- rock-salt ZrN, +3% (001) biaxial strain: PBE volume 12.7 Å³ per atom; vs expt.: unstrained ZrN (Fm-3m): volume 11.99 Å³/atom (diffraction)
- TiPt3S6Se2 [P3m1]: GFN1-xTB (tight binding) density of states within about 0.4 eV of the Fermi level 0.633 states/eV per atom
- Bi2S3 (bismuth sulfide), ultrathin sheet: LDA ionization energy 6.44 eV
- ordered Mo0.5W0.5O3 [P4mm], ε_[100] = +3%, uniaxial: HSE06@PBE calculated band gap 1.76 eV
- fluorite-type SrCl2, strained +2.25% in shear between [110] and [001]: PBE static dielectric constant 8.4; vs expt.: unstrained SrCl2 (fluorite, Fm-3m): static permittivity 9.2 (298 K)
- cubic SrTiO3, ε_biax = +3% in the (001) plane, all other strains zero: GW (G0W0@PBE) calculated band gap 3.06 eV; vs expt.: unstrained SrTiO3 (cubic perovskite, Pm-3m): band gap 3.2 eV
- Rb2ReF6 (rubidium rhenium fluoride) [P-3m1]: HSE06 calculated band gap 4.11 eV
- wurtzite AlSb [P63mc]: LDA bulk modulus 56 GPa; vs expt.: AlSb (F-43m): bulk modulus 58.2 GPa
- Rb2MoHgF6 (rubidium molybdenum mercury fluoride) [Fm-3m]: vdW-DF-cx magnetic moment 0.20 μB per atom
- VTaC2 (vanadium tantalum carbide) [I41/amd]: PET-OMat-S (machine-learned potential) bulk modulus 294 GPa
- Fe6PtPd [P4/mmm]: EAM (force field) (remark: without LO-TO splitting) highest zone-center phonon 254 cm⁻¹
- Ga3AlAs4 [I-42m], +2% uniaxial strain along [100]: SCAN calculated smallest direct gap 0.987 eV; vs expt.: Ga0.75Al0.25As (alloy, F-43m): band gap 1.81 eV (film, 300 K, direct, reflectivity)
- Si3GeSn2 [Imm2]: PBE+D3(BJ) (remark: doubtful: the gap is so narrow that the bands may be inverted) hole mass (harmonic mean over directions) 0.099 m_e
- WVS2Se2 [P3m1]: PBE+D3(BJ) volume 18.2 Å³ per atom
- In2O3 (indium oxide) [C2/c]: PBEsol volume 17.6 Å³ per atom; vs expt.: In2O3 (R-3c): volume 12.61 Å³/atom (diffraction)
- BaSnO2 [P4mm]: PBEsol bulk modulus 55 GPa
- HfZr2SiO8 [Cmm2]: PBE (remark: without LO-TO splitting) highest zone-center phonon 790 cm⁻¹
- CdHgBr4, sheet: WC ionization energy 7.02 eV
- TaWMo2N4 [P3m1], -1% uniaxial strain along [0001]: PBEsol calculated band gap 0.00 eV
- AuAlO2 (gold aluminum oxide) [P4/mmm]: r²SCAN+D3(BJ) lattice constant a 3.588 Å, lattice constant c 3.857 Å, density 8.558 g/cm³, mean distance to the nearest neighbour 2.004 Å
- ZrS2 [Pca21], +0.75% uniaxial strain along [100]: HSE06@PBE calculated smallest direct gap 2.223 eV
- TiMoSe4 (titanium molybdenum selenide) [Pmma], pressurized to 2 GPa: r²SCAN+rVV10 density of states within about 0.4 eV of the Fermi level 0.519 states/eV per atom
- Na2FeGe2O6 [Fdd2]: PBE+U lattice constant a 7.587 Å, lattice constant b 22.02 Å, lattice constant c 7.750 Å
- Pd3Nb2Te8 (palladium niobium telluride) [Pbam]: optB88-vdW (remark: doubtful: the gap is so narrow that the bands may be inverted) hole mass (harmonic mean over directions) 0.528 m_e